Relaxed structures from a DFT study of interstitial B in GeO2 (P3121)

They can include metastable forms and reference structures, such as a clean host or a free molecule. Learned potentials proposed many of the starting structures, and made any amorphous part.

A periodic cell (BGe24O48, charge -1), relaxed in r2SCAN with forces of up to 0.79 eV/Å left:
73
Lattice="-4.9875 -8.6387 0 -9.9751 0 0 0 0 -11.3487" pbc="T T T"
Ge -11.06 -1.944 -11.337
Ge -8.324 -5.928 -11.167
O -6.72 -0.665 -10.958
O -4.035 -4.903 -10.858
O -1.707 -0.383 -10.816
O -8.998 -4.496 -10.438
O -8.796 -7.31 -10.179
O -13.813 -7.599 -10.057
O -6.191 -3.235 -9.99
O -11.308 -3.054 -9.985
Ge -7.812 -8.621 -9.513
Ge -5.094 -4.527 -9.5
Ge -7.719 -0.22 -9.528
Ge -10.342 -4.354 -9.269
O -3.87 -1.342 -9.1
O -6.237 -5.748 -8.957
O -8.749 -1.559 -9.024
O -11.412 -5.682 -8.909
O -11.568 -8.441 -8.28
O -4.117 -3.989 -8.129
O -6.995 -8.239 -8.004
O -9.492 -3.946 -7.773
Ge -3.643 -2.358 -7.666
Ge -11.493 -6.81 -7.464
Ge -6.194 -6.746 -7.483
Ge -8.673 -2.421 -7.481
O -1.962 -2.422 -7.144
O -4.554 -7.11 -7.048
O -9.744 -6.91 -7.011
O -7.005 -2.694 -7.002
O -4.469 -1.708 -6.252
O -7.138 -5.955 -6.228
O -9.486 -1.518 -6.199
Ge -13.367 -6.291 -5.875
Ge -8.808 -6.184 -5.721
Ge -6.112 -1.95 -5.671
Ge -1.19 -1.731 -5.708
O -11.798 -5.335 -5.534
O -4.464 -4.871 -5.474
O -6.729 -0.381 -5.177
O -9.233 -4.592 -5.076
O -1.748 -0.165 -5.137
O -13.637 -7.228 -4.351
Ge -10.861 -4.472 -4.36
O -8.901 -7.241 -4.281
O -11.42 -2.795 -4.312
O -6.173 -2.986 -4.248
Ge -5.178 -4.418 -3.953
Ge -7.805 -8.497 -3.757
Ge -7.827 -0.035 -3.814
O -8.906 -1.422 -3.472
O -3.797 -1.252 -3.296
O -6.285 -5.59 -3.237
O -10.883 -5.488 -2.892
O -3.97 -4.037 -2.694
O -9.445 -3.786 -2.402
O -6.903 -8.119 -2.278
B -9.813 -5.083 -2.155
O -7.09 -0.035 -2.233
Ge -3.522 -2.466 -2.042
Ge -8.619 -2.298 -1.965
Ge -6.046 -6.638 -1.846
O -4.372 -6.998 -1.489
O -9.146 -5.986 -1.389
O -7.044 -2.912 -1.425
O -1.884 -2.585 -1.43
Ge -10.766 -7.908 -1.172
O -4.451 -2.013 -0.609
O -9.409 -1.621 -0.526
O -11.74 -6.516 -0.411
O -6.639 -5.921 -0.321
Ge -6.105 -2.263 -0.087
Ge -13.439 -6.494 -0.049

A periodic cell (BGe54O108, charge -1), relaxed in r2SCAN with forces of up to 0.16 eV/Å left:
163
Lattice="7.4813 -4.3193 -11.3487 0 8.6387 -11.3487 7.4813 4.3193 11.3487" pbc="T T T"
O 8.027 2.684 -17.532
Ge 6.35 2.496 -17.038
O 5.814 4.139 -16.663
O 3.881 6.169 -15.659
O 6.127 1.496 -15.592
O 8.644 5.68 -15.592
Ge 4.764 4.686 -15.366
Ge 7.128 0.112 -15.125
Ge 9.675 4.332 -15.129
O 6.234 7.295 -14.67
O 8.642 2.996 -14.637
O 11.202 7.258 -14.615
O 5.627 4.73 -13.827
O 8.177 0.403 -13.734
O 10.667 4.655 -13.705
Ge 8.82 1.955 -13.216
Ge 11.342 6.203 -13.21
Ge 6.306 6.257 -13.24
O 2.878 6.053 -12.891
O 5.489 1.601 -12.666
O 7.945 5.946 -12.686
O 5.403 6.945 -11.899
O 10.473 6.929 -11.853
O 7.984 2.655 -11.828
Ge 3.701 6.7 -11.476
Ge 8.846 -1.877 -11.353
Ge 6.311 2.388 -11.328
Ge 11.322 2.352 -11.324
Ge 8.816 6.678 -11.334
Ge 13.852 6.722 -11.333
O 8.23 -0.295 -10.875
O 10.666 3.924 -10.871
O 5.668 3.966 -10.879
O 3.17 8.288 -10.915
O 8.186 8.254 -10.869
O 13.21 8.29 -10.86
O 3.581 5.649 -10.049
O 8.699 -2.91 -9.925
O 11.135 1.31 -9.902
O 6.186 1.393 -9.869
O 8.666 5.649 -9.902
O 13.699 5.686 -9.908
Ge 7.22 0.034 -9.464
Ge 4.664 4.381 -9.48
Ge 12.203 8.637 -9.453
Ge 2.23 8.677 -9.476
Ge 9.697 4.295 -9.448
Ge 7.224 8.648 -9.441
O 6.226 -1.362 -9.067
O 6.187 7.319 -8.956
O 11.195 7.269 -9.007
O 1.164 7.359 -8.985
O 8.663 2.968 -8.937
O 3.637 3.083 -8.895
O 10.768 4.628 -8.084
O 5.691 4.743 -8.087
O 3.258 8.993 -8.072
O 8.276 8.966 -8.054
O 8.21 0.349 -8.032
O 3.304 0.405 -8.027
O 13.197 9.044 -8.049
Ge 6.363 -2.339 -7.606
Ge 11.363 6.212 -7.603
Ge 1.358 6.298 -7.585
Ge 8.855 1.911 -7.534
Ge 3.837 2.013 -7.516
Ge 6.356 6.277 -7.538
O 13.033 6.045 -7.064
O 3.032 6.069 -7.088
O 8.006 -2.628 -7.047
O 10.521 1.641 -7.045
O 5.5 1.741 -7.004
O 7.998 5.99 -6.984
O 5.561 10.238 -6.973
O 5.554 -1.436 -6.316
O 10.502 6.912 -6.257
O 3.015 2.788 -6.15
O 5.524 6.997 -6.159
O 10.524 -1.719 -6.149
O 8.033 2.636 -6.149
O 13.038 2.574 -6.144
Ge 3.869 -1.567 -5.817
Ge 8.849 -1.924 -5.666
Ge 11.371 2.326 -5.657
Ge 3.849 6.779 -5.692
Ge 6.364 2.431 -5.633
Ge 1.345 2.551 -5.643
Ge 8.872 6.72 -5.622
O 3.124 -0.055 -5.31
O 8.253 -0.336 -5.188
O 10.759 3.895 -5.161
O 5.75 4.014 -5.166
O 0.63 4.106 -5.215
O 3.184 8.333 -5.205
O 8.256 8.274 -5.093
O 11.187 1.264 -4.259
O 3.699 5.754 -4.266
O 6.2 1.36 -4.234
O 1.191 1.579 -4.183
O 8.812 5.618 -4.226
O 6.332 9.871 -4.135
O 10.881 7.913 -3.939
Ge 12.245 -0.058 -3.773
Ge 7.244 0.016 -3.78
Ge 2.202 0.181 -3.796
Ge 4.736 4.421 -3.776
Ge 9.783 4.234 -3.726
Ge 7.641 8.734 -3.448
O 8.682 2.918 -3.297
O 3.689 3.104 -3.274
O 13.602 3.067 -3.295
O 6.419 7.511 -2.989
B 10.265 7.499 -2.815
O 13.244 0.397 -2.394
O 3.297 0.456 -2.44
O 5.744 4.775 -2.386
O 9.039 7.776 -2.416
O 8.222 0.329 -2.349
O 10.784 4.471 -2.29
Ge 8.648 10.564 -2.098
Ge 8.859 1.896 -1.864
Ge 3.886 2.016 -1.896
Ge 13.819 1.986 -1.901
Ge 6.443 6.267 -1.764
Ge 11.233 6.12 -1.677
O 10.515 1.607 -1.355
O 5.546 1.744 -1.39
O 0.525 1.752 -1.388
O 3.004 5.991 -1.37
O 5.506 10.267 -1.315
O 7.956 5.688 -1.078
O 8.002 11.274 -0.571
O 8.047 2.592 -0.459
O 12.976 2.641 -0.493
O 3.04 2.674 -0.49
O 5.518 6.916 -0.395
O 10.562 6.52 -0.053
Ge 6.37 2.404 0.024
Ge 11.315 2.371 0.023
Ge 8.828 6.58 0.172
O 5.712 3.961 0.504
O 8.187 8.204 0.475
O 10.642 3.899 0.553
O 6.184 1.348 1.431
O 11.147 1.317 1.431
O 8.58 5.634 1.655
Ge 4.728 4.317 1.927
Ge 7.225 8.64 1.896
Ge 9.696 4.316 1.986
O 3.732 2.964 2.438
O 8.652 2.976 2.44
O 6.168 7.339 2.429
O 5.774 4.681 3.301
O 8.252 9.029 3.281
Ge 3.917 1.895 3.835
Ge 8.856 1.904 3.821
Ge 6.4 6.244 3.794
O 10.559 1.797 4.275
O 8.061 6.06 4.339
O 8.051 2.573 5.226
Ge 6.415 2.244 5.804
O 5.744 3.844 6.179
O 8.597 3.227 8.013

A periodic cell (BGe54O108, charge -1), relaxed in r2SCAN with forces of up to 0.17 eV/Å left:
163
Lattice="7.4813 -4.3193 -11.3487 0 8.6387 -11.3487 7.4813 4.3193 11.3487" pbc="T T T"
O 7.878 2.623 -17.557
Ge 6.209 2.432 -17.016
O 5.777 4.038 -16.416
O 6.125 1.37 -15.586
O 8.601 5.718 -15.603
O 3.68 5.888 -15.602
Ge 7.184 0.068 -15.1
Ge 9.615 4.366 -15.123
O 11.192 7.277 -14.655
O 8.599 3.035 -14.576
O 6.17 7.337 -14.639
O 10.673 4.681 -13.746
O 5.646 4.877 -13.655
O 8.125 0.455 -13.647
B 5.241 3.595 -13.445
Ge 11.375 6.216 -13.255
Ge 8.911 1.967 -13.205
Ge 6.392 6.38 -13.184
O 3.064 6.068 -12.781
O 5.875 2.655 -12.699
O 8.041 5.998 -12.709
O 10.578 6.92 -11.844
O 5.527 7.074 -11.809
O 8.356 2.667 -11.664
Ge 3.848 6.761 -11.366
Ge 8.924 6.649 -11.316
Ge 6.686 2.716 -11.122
O 8.236 -0.373 -10.853
O 10.79 3.888 -10.924
O 8.239 8.196 -10.851
O 13.205 8.133 -10.768
O 3.182 8.303 -10.846
O 6.037 4.205 -10.469
O 6.195 1.365 -10.095
O 11.166 1.256 -9.99
O 13.711 5.506 -9.991
O 8.755 5.554 -9.953
O 3.647 5.661 -10.001
O 8.617 -2.998 -9.94
Ge 7.18 0.017 -9.495
Ge 9.804 4.211 -9.492
Ge 7.225 8.562 -9.457
Ge 12.164 8.439 -9.357
Ge 2.159 8.616 -9.441
Ge 4.702 4.434 -9.32
O 6.112 -1.302 -9.026
O 8.66 2.935 -9.009
O 3.664 3.044 -8.996
O 1.113 7.275 -8.994
O 11.079 7.177 -8.854
O 6.169 7.266 -8.921
O 8.132 0.373 -8.052
O 10.883 4.464 -8.149
O 8.277 8.933 -8.084
O 3.154 8.975 -8.027
O 13.184 9.004 -8.022
O 5.468 4.803 -7.793
Ge 6.298 -2.354 -7.608
Ge 8.81 1.926 -7.564
Ge 3.807 1.973 -7.599
Ge 1.251 6.232 -7.567
Ge 10.992 6.104 -7.37
Ge 6.331 6.306 -7.424
O 7.97 -2.577 -7.094
O 5.487 1.764 -7.115
O 2.924 6.037 -7.067
O 5.494 10.265 -7.066
O 10.46 1.631 -7.028
O 7.967 5.91 -7.024
O 12.749 6.032 -6.951
O 10.473 -1.697 -6.171
O 5.509 -1.569 -6.231
O 12.99 2.599 -6.192
O 2.994 2.66 -6.19
O 7.964 2.669 -6.21
O 5.421 7.097 -6.13
Ge 9.118 6.692 -5.825
Ge 8.79 -1.899 -5.686
Ge 3.839 -1.763 -5.712
Ge 1.329 2.439 -5.66
Ge 6.3 2.43 -5.692
Ge 11.322 2.377 -5.673
Ge 3.764 6.745 -5.685
O 10.665 7.666 -5.485
O 8.063 8.129 -5.413
O 8.201 -0.313 -5.2
O 3.177 -0.206 -5.238
O 3.08 8.297 -5.205
O 10.719 3.938 -5.149
O 0.738 4.013 -5.138
O 5.707 3.99 -5.15
O 6.08 1.316 -4.335
O 11.198 1.318 -4.259
O 3.621 5.683 -4.276
O 8.798 5.733 -4.326
Ge 11.639 8.507 -4.327
O 6.244 9.951 -4.268
O 1.142 1.405 -4.241
Ge 7.279 8.554 -3.916
Ge 7.177 0.047 -3.804
Ge 12.227 -0.033 -3.812
Ge 2.204 0.078 -3.782
Ge 9.614 4.283 -3.79
Ge 4.688 4.379 -3.766
O 8.571 2.862 -3.463
O 13.654 3.026 -3.251
O 3.643 3.052 -3.26
O 6.172 7.347 -3.263
O 8.656 11.695 -3.312
O 11.639 7.527 -2.843
O 8.411 8.97 -2.599
O 13.294 0.317 -2.446
O 3.244 0.41 -2.396
O 8.154 0.38 -2.379
O 5.733 4.707 -2.385
O 10.35 4.356 -2.219
Ge 8.866 1.948 -1.972
Ge 8.878 10.549 -1.981
Ge 13.874 1.891 -1.917
Ge 3.876 1.971 -1.883
Ge 6.42 6.258 -1.904
O 3.122 5.966 -1.472
O 8.093 6.015 -1.468
O 10.485 1.505 -1.409
O 0.589 1.71 -1.416
O 5.55 1.703 -1.42
O 5.559 10.264 -1.419
Ge 11.646 5.123 -1.161
O 8.038 11.169 -0.551
O 13.004 2.408 -0.471
O 3.059 2.625 -0.458
O 8.065 2.639 -0.546
O 5.612 6.889 -0.467
O 10.683 6.525 -0.39
Ge 11.331 2.117 0.009
Ge 6.412 2.349 -0.017
Ge 1.383 2.377 0.014
Ge 3.929 6.636 -0.038
Ge 8.981 6.583 -0.049
Ge 6.382 10.928 -0.002
O 10.759 3.743 0.492
O 5.758 3.899 0.501
O 8.365 8.162 0.48
O 8.62 5.501 1.326
O 11.129 1.133 1.435
O 6.221 1.278 1.375
Ge 7.279 8.505 1.835
Ge 9.707 4.239 1.853
Ge 4.724 4.255 1.883
O 8.682 2.901 2.336
O 6.217 7.187 2.319
O 3.673 2.929 2.376
O 10.728 4.706 3.219
O 5.706 4.628 3.307
O 8.173 8.952 3.298
Ge 3.823 1.893 3.801
Ge 8.862 1.871 3.76
Ge 6.34 6.204 3.774
O 10.548 1.784 4.248
O 8.013 6.02 4.296
O 8.015 2.6 5.125
Ge 6.358 2.335 5.655
O 5.721 3.911 6.115

A periodic cell (BGe54O108, charge +3), relaxed in r2SCAN with forces of up to 0.11 eV/Å left:
163
Lattice="7.4813 -4.3193 -11.3487 0 8.6387 -11.3487 7.4813 4.3193 11.3487" pbc="T T T"
O 5.804 4.73 -19.331
O 8.087 2.54 -17.458
Ge 6.412 2.251 -16.988
O 5.807 3.826 -16.49
O 3.723 5.581 -15.68
O 8.814 5.591 -15.506
Ge 4.711 4.217 -15.167
Ge 7.146 -0.225 -15.149
Ge 9.75 4.143 -15.127
O 8.645 2.874 -14.656
O 6.173 7.248 -14.705
O 11.496 7.303 -14.533
O 10.884 4.456 -13.769
O 8.127 0.207 -13.733
O 5.656 4.627 -13.728
B 12.476 7.576 -13.621
Ge 8.737 1.78 -13.261
Ge 6.243 6.211 -13.274
O 5.512 1.66 -12.776
O 3.022 6.003 -12.705
O 7.908 5.984 -12.718
O 12.682 6.459 -12.661
Ge 11.089 5.454 -12.387
O 7.987 2.591 -11.892
O 5.487 6.987 -11.879
O 10.299 6.875 -11.793
Ge 8.793 -1.955 -11.391
Ge 6.306 2.398 -11.384
Ge 3.834 6.749 -11.321
Ge 8.575 6.807 -11.324
Ge 13.911 6.856 -11.236
O 10.759 4.137 -11.058
O 8.158 -0.372 -10.952
O 5.714 3.981 -10.902
O 8.095 8.41 -10.858
O 3.227 8.322 -10.802
O 13.298 8.396 -10.731
O 13.557 5.56 -10.118
O 6.158 1.357 -9.962
O 11.17 1.504 -9.956
O 8.654 -2.918 -9.911
O 3.683 5.691 -9.922
O 8.536 5.704 -9.934
Ge 7.213 0.026 -9.515
Ge 4.733 4.35 -9.477
Ge 9.665 4.46 -9.48
Ge 2.209 8.711 -9.413
Ge 7.151 8.794 -9.398
Ge 12.224 8.758 -9.357
O 8.752 3.021 -9.127
O 6.226 -1.325 -8.963
O 3.7 3.02 -8.976
O 6.163 7.41 -8.951
O 11.231 7.36 -8.961
O 1.166 7.376 -8.929
O 10.809 4.73 -8.193
O 8.273 0.404 -8.149
O 5.802 4.718 -8.117
O 8.271 9.073 -8.066
O 3.181 9.137 -7.979
Ge 8.89 1.979 -7.687
Ge 3.928 1.946 -7.593
Ge 1.403 6.263 -7.567
Ge 6.414 6.283 -7.607
Ge 11.433 6.277 -7.582
Ge 6.47 -2.341 -7.55
O 10.584 1.775 -7.249
O 8.169 -2.578 -7.051
O 5.611 1.716 -7.131
O 3.095 6.041 -7.141
O 8.101 6.047 -7.146
O 13.102 5.991 -7.121
O 5.615 10.248 -7.1
O 8.1 2.646 -6.256
O 3.111 2.609 -6.17
O 13.053 2.625 -6.178
O 5.602 6.931 -6.178
O 10.597 6.881 -6.159
O 5.684 -1.695 -6.111
O 10.653 -1.631 -5.961
Ge 11.356 2.399 -5.788
Ge 3.988 -1.954 -5.682
Ge 1.446 2.321 -5.692
Ge 6.433 2.386 -5.722
Ge 3.933 6.651 -5.71
Ge 8.909 6.666 -5.701
Ge 8.845 -1.996 -5.554
O 3.343 -0.398 -5.189
O 0.735 3.845 -5.18
O 5.801 3.936 -5.182
O 10.752 3.911 -5.166
O 3.287 8.216 -5.18
O 8.328 8.253 -5.199
O 8.38 -0.401 -5.028
Ge 11.583 -0.504 -4.755
O 11.021 1.126 -4.569
O 1.231 1.241 -4.315
O 6.216 1.298 -4.346
O 13.609 5.447 -4.302
O 3.699 5.594 -4.32
O 8.657 5.587 -4.326
O 6.284 9.967 -4.318
Ge 2.295 -0.062 -3.81
Ge 4.735 4.26 -3.813
Ge 9.686 4.262 -3.795
Ge 7.274 8.587 -3.834
Ge 7.199 -0.015 -3.742
O 6.198 7.27 -3.394
O 8.722 11.553 -3.359
O 13.641 2.687 -3.34
O 3.687 2.936 -3.326
O 8.661 2.907 -3.336
O 11.122 7.226 -3.346
O 3.248 0.314 -2.369
O 10.67 4.626 -2.377
O 5.684 4.679 -2.375
O 8.133 0.354 -2.294
O 8.136 8.991 -2.34
O 13.252 0.015 -2.199
Ge 6.362 6.245 -1.97
Ge 13.804 1.699 -1.885
Ge 3.84 1.905 -1.898
Ge 8.782 1.936 -1.861
Ge 11.319 6.199 -1.921
Ge 8.868 10.536 -1.931
O 0.513 1.531 -1.383
O 10.448 1.644 -1.372
O 5.51 1.709 -1.377
O 2.949 5.928 -1.414
O 8.001 6.009 -1.404
O 5.46 7.088 -0.667
O 12.975 2.484 -0.553
O 7.998 11.326 -0.59
O 2.984 2.612 -0.523
O 7.971 2.72 -0.5
O 10.521 6.951 -0.538
Ge 3.85 6.677 -0.126
Ge 11.3 2.39 -0.02
Ge 6.299 2.48 -0.004
Ge 8.856 6.728 -0.033
O 5.598 4.043 0.439
O 10.757 3.994 0.44
O 8.223 8.305 0.436
O 11.141 1.375 1.425
O 8.683 5.687 1.382
O 6.118 1.5 1.469
Ge 7.222 8.644 1.843
Ge 4.698 4.447 1.898
Ge 9.76 4.377 1.853
O 8.744 3.021 2.335
O 6.188 7.322 2.349
O 3.629 3.169 2.518
O 8.213 9.05 3.237
O 5.757 4.735 3.267
O 10.777 4.702 3.255
Ge 9.021 1.969 3.716
Ge 3.984 1.99 3.762
Ge 6.428 6.288 3.766
O 10.686 1.707 4.215
O 8.093 6.003 4.23
O 8.192 2.648 5.136
Ge 6.549 2.312 5.594
O 5.736 3.839 5.989

A periodic cell (BGe54O108, atomic moments summing to 0.8 μB), relaxed in r2SCAN:
163
Lattice="7.4813 -4.3193 -11.3487 0 8.6387 -11.3487 7.4813 4.3193 11.3487" pbc="T T T"
O 8.102 2.598 -17.531
Ge 6.419 2.309 -17.11
O 5.673 3.859 -16.684
O 6.217 1.326 -15.651
O 8.662 5.636 -15.647
Ge 9.728 4.326 -15.158
Ge 7.242 0.012 -15.099
O 6.16 7.251 -14.655
O 8.693 3.006 -14.613
O 11.157 7.339 -14.644
O 10.766 4.692 -13.782
O 5.617 4.802 -13.735
O 8.167 0.431 -13.649
B 5.241 3.515 -13.573
Ge 11.391 6.254 -13.269
Ge 8.962 1.943 -13.23
Ge 6.385 6.278 -13.207
O 5.871 2.581 -12.802
O 8.04 5.932 -12.713
O 3.079 6.018 -12.718
O 10.562 6.906 -11.854
O 5.568 7 -11.819
O 8.36 2.657 -11.713
Ge 8.909 6.629 -11.331
Ge 3.902 6.728 -11.326
Ge 6.678 2.68 -11.216
O 10.771 3.893 -10.973
O 8.226 -0.38 -10.876
O 8.258 8.19 -10.847
O 13.226 8.222 -10.85
O 3.255 8.291 -10.846
O 6.036 4.186 -10.596
O 6.221 1.385 -10.103
O 11.173 1.287 -9.97
O 13.755 5.58 -9.986
O 8.66 -2.999 -9.935
O 8.774 5.568 -9.928
O 3.74 5.664 -9.923
Ge 7.197 0.027 -9.505
Ge 9.803 4.193 -9.528
Ge 2.228 8.632 -9.451
Ge 7.249 8.573 -9.456
Ge 12.201 8.506 -9.435
Ge 4.818 4.41 -9.326
O 6.123 -1.277 -9.004
O 8.664 2.944 -8.998
O 3.771 3.04 -8.97
O 11.233 7.125 -8.978
O 1.216 7.274 -8.984
O 6.247 7.228 -8.919
O 10.941 4.391 -8.199
O 8.186 0.354 -8.08
O 13.204 9.017 -8.078
O 3.229 8.987 -8.042
O 8.24 8.963 -8.042
O 5.756 4.714 -7.862
Ge 6.336 -2.361 -7.617
Ge 3.866 1.931 -7.601
Ge 8.841 1.907 -7.574
Ge 11.37 6.018 -7.554
Ge 1.441 6.218 -7.586
Ge 6.472 6.269 -7.454
O 8.005 -2.611 -7.11
O 5.533 1.665 -7.106
O 13.121 5.876 -7.147
O 3.12 6.007 -7.093
O 10.494 1.628 -7.04
O 8.174 6.099 -6.975
O 5.522 -1.681 -6.201
O 10.51 -1.707 -6.167
O 3.052 2.605 -6.186
O 7.999 2.62 -6.197
O 12.983 2.667 -6.182
O 5.603 6.969 -6.086
Ge 3.842 -1.892 -5.734
Ge 8.828 -1.939 -5.7
Ge 1.386 2.39 -5.663
Ge 6.337 2.35 -5.686
Ge 11.31 2.417 -5.683
Ge 3.91 6.695 -5.671
O 10.538 7.212 -5.61
Ge 8.809 6.769 -5.466
O 8.196 -0.375 -5.206
O 3.255 -0.339 -5.175
O 5.728 3.915 -5.168
O 10.6 3.96 -5.203
O 3.243 8.257 -5.212
O 0.812 3.962 -5.122
O 8.073 8.318 -5.109
Ge 11.573 8.226 -4.549
O 11.035 9.891 -4.434
O 1.188 1.329 -4.264
O 6.106 1.266 -4.31
O 11.189 1.384 -4.251
O 3.695 5.633 -4.277
O 8.574 5.606 -4.172
O 6.101 10.051 -4.209
Ge 2.235 0.006 -3.773
Ge 7.172 -0.039 -3.805
Ge 12.203 0.019 -3.808
Ge 4.736 4.308 -3.764
Ge 9.597 4.221 -3.749
Ge 7.109 8.712 -3.681
O 8.555 2.824 -3.388
O 3.676 2.994 -3.265
O 8.7 11.612 -3.299
O 13.67 3.016 -3.239
O 6.111 7.349 -3.206
O 11.67 7.384 -3.002
O 8.152 0.28 -2.374
O 13.275 0.329 -2.438
O 3.238 0.359 -2.366
O 5.788 4.663 -2.394
O 8.231 9.027 -2.355
O 10.504 4.39 -2.294
Ge 3.878 1.923 -1.876
Ge 8.822 1.851 -1.934
Ge 13.854 1.892 -1.886
Ge 6.426 6.221 -1.877
Ge 8.896 10.584 -1.875
O 3.165 5.942 -1.475
O 10.473 1.5 -1.416
O 0.568 1.691 -1.398
O 5.55 1.666 -1.397
O 8.102 6.009 -1.439
O 5.58 10.317 -1.423
Ge 11.658 5.14 -1.085
O 12.961 2.445 -0.464
O 3.062 2.608 -0.467
O 8.052 2.553 -0.501
O 8.066 11.304 -0.496
O 10.676 6.594 -0.429
O 5.635 6.853 -0.432
Ge 11.285 2.151 0.002
Ge 6.384 2.331 0.011
Ge 1.386 2.372 0.01
Ge 3.941 6.636 -0.038
Ge 8.984 6.639 -0.039
Ge 6.404 10.994 -0.008
O 10.66 3.753 0.491
O 5.764 3.897 0.514
O 8.369 8.221 0.472
O 11.088 1.152 1.424
O 6.194 1.251 1.398
O 8.632 5.585 1.36
Ge 4.744 4.293 1.899
Ge 9.653 4.268 1.88
Ge 7.325 8.579 1.854
O 3.699 2.962 2.385
O 8.588 2.967 2.385
O 6.243 7.285 2.356
O 10.717 4.69 3.225
O 5.728 4.69 3.308
O 8.316 8.96 3.275
Ge 3.866 1.913 3.794
Ge 8.818 1.912 3.779
Ge 6.349 6.268 3.789
O 10.523 1.768 4.185
O 5.537 1.664 4.294
O 8.016 6.023 4.304
O 8.027 2.584 5.209
Ge 6.342 2.395 5.685
O 5.7 3.975 6.113

A periodic cell (BGe54O108, charge +2, atomic moments summing to 0.8 μB), relaxed in r2SCAN:
163
Lattice="7.4813 -4.3193 -11.3487 0 8.6387 -11.3487 7.4813 4.3193 11.3487" pbc="T T T"
O 8.169 2.592 -17.548
Ge 6.522 2.282 -17.087
O 5.716 3.829 -16.759
O 8.66 5.588 -15.656
O 6.248 1.331 -15.635
Ge 9.735 4.292 -15.154
Ge 7.239 -0.031 -15.105
O 8.695 2.944 -14.681
O 6.116 7.132 -14.676
O 11.133 7.271 -14.637
B 5.069 3.37 -13.663
O 5.699 4.554 -13.721
O 10.697 4.651 -13.716
O 8.117 0.409 -13.633
Ge 8.898 1.94 -13.248
Ge 6.311 6.141 -13.233
Ge 11.32 6.224 -13.227
O 5.452 2.346 -12.767
O 7.981 5.907 -12.729
O 3.004 5.995 -12.72
O 8.141 2.748 -11.85
O 5.501 6.883 -11.861
O 10.48 6.903 -11.827
Ge 8.801 6.67 -11.359
Ge 8.826 -1.921 -11.339
Ge 11.345 2.4 -11.303
Ge 6.506 2.633 -11.275
Ge 3.83 6.721 -11.338
Ge 13.804 6.713 -11.333
O 8.198 -0.342 -10.88
O 8.178 8.247 -10.886
O 3.241 8.307 -10.868
O 13.12 8.269 -10.854
O 10.757 3.977 -10.772
O 5.865 4.148 -10.707
O 6.119 1.337 -10.148
O 8.639 -2.975 -9.935
O 11.144 1.334 -9.914
O 3.659 5.684 -9.91
O 8.658 5.669 -9.906
O 13.647 5.683 -9.903
Ge 7.177 0.047 -9.504
Ge 7.196 8.622 -9.469
Ge 2.233 8.674 -9.461
Ge 9.697 4.344 -9.412
Ge 4.741 4.418 -9.354
Ge 12.169 8.658 -9.427
O 6.119 -1.264 -8.993
O 3.734 3.027 -8.971
O 1.228 7.306 -8.989
O 8.641 3.018 -8.937
O 6.204 7.267 -8.936
O 11.126 7.363 -8.812
O 8.16 0.408 -8.089
O 3.239 9.006 -8.051
O 8.218 8.986 -8.068
O 13.198 9.065 -8.067
O 5.761 4.702 -7.943
O 10.628 4.738 -7.937
Ge 6.366 -2.324 -7.594
Ge 3.869 1.946 -7.58
Ge 1.512 6.235 -7.622
Ge 8.837 1.937 -7.545
Ge 11.437 6.224 -7.525
Ge 6.432 6.266 -7.507
O 8.03 -2.6 -7.113
O 5.54 1.672 -7.105
O 10.515 1.701 -7.077
O 13.08 5.87 -7.073
O 3.177 6.008 -7.103
O 8.132 6.027 -7.013
O 5.518 -1.684 -6.178
O 10.531 -1.705 -6.151
O 3.051 2.598 -6.163
O 13.019 2.619 -6.152
O 8.014 2.586 -6.128
O 5.638 6.943 -6.086
O 10.628 6.998 -5.945
Ge 3.822 -1.899 -5.779
Ge 8.856 -1.962 -5.684
Ge 6.339 2.312 -5.656
Ge 1.381 2.358 -5.661
Ge 11.349 2.363 -5.666
Ge 3.941 6.691 -5.655
Ge 8.818 6.643 -5.53
O 8.173 -0.421 -5.185
O 5.729 3.883 -5.15
O 3.291 8.256 -5.188
O 3.251 -0.388 -5.124
O 0.79 3.935 -5.138
O 10.711 3.927 -5.144
O 8.311 8.243 -5.054
Ge 11.584 8.147 -4.746
O 10.969 9.761 -4.591
O 6.096 1.22 -4.287
O 1.158 1.293 -4.271
O 11.147 1.307 -4.266
O 3.688 5.619 -4.277
O 6.166 9.934 -4.272
O 8.781 5.621 -4.121
Ge 7.118 -0.129 -3.801
Ge 2.188 -0.033 -3.754
Ge 12.173 -0.035 -3.773
Ge 4.693 4.263 -3.775
Ge 9.746 4.198 -3.69
Ge 7.185 8.623 -3.717
O 8.623 2.906 -3.288
O 3.623 2.952 -3.292
O 13.635 2.992 -3.283
O 6.168 7.256 -3.293
O 8.647 11.57 -3.295
O 11.542 7.33 -3.185
O 8.097 0.25 -2.377
O 13.16 0.349 -2.356
O 5.685 4.636 -2.362
O 3.172 0.337 -2.339
O 10.821 4.435 -2.324
O 8.18 8.983 -2.309
Ge 8.737 1.813 -1.902
Ge 3.821 1.908 -1.879
Ge 13.789 1.919 -1.888
Ge 6.303 6.204 -1.874
Ge 8.811 10.562 -1.852
O 10.408 1.527 -1.398
O 0.486 1.702 -1.367
O 5.493 1.67 -1.392
O 3.066 6.009 -1.369
O 7.971 5.959 -1.372
O 5.511 10.319 -1.379
Ge 11.406 5.294 -0.897
O 3.011 2.632 -0.487
O 7.984 2.562 -0.494
O 12.874 2.646 -0.539
O 5.527 6.948 -0.473
O 7.99 11.3 -0.474
O 10.459 6.736 -0.445
Ge 11.233 2.25 -0.037
Ge 6.307 2.367 0.012
Ge 8.755 6.705 0.012
O 10.577 3.889 0.438
O 5.71 3.946 0.5
O 8.203 8.301 0.486
O 6.135 1.305 1.418
O 11.07 1.306 1.424
O 8.559 5.665 1.437
Ge 4.709 4.32 1.907
Ge 9.593 4.345 1.922
Ge 7.218 8.667 1.913
O 3.671 2.988 2.396
O 8.569 2.998 2.353
O 6.168 7.347 2.41
O 10.717 4.705 3.223
O 5.734 4.69 3.298
O 8.285 9.005 3.284
Ge 8.801 1.935 3.749
Ge 3.877 1.931 3.793
Ge 6.361 6.257 3.789
O 10.52 1.815 4.109
O 5.553 1.691 4.279
O 8.037 6.015 4.276
O 8.044 2.592 5.199
Ge 6.362 2.374 5.691
O 5.735 3.936 6.193
